Pr7Co6Al7 (P4/mbm): calculated and measured properties

Volume: calculated: r2SCAN meta-GGA 20.47 Å³/atom | measured: 20.09 Å³/atom (diffraction)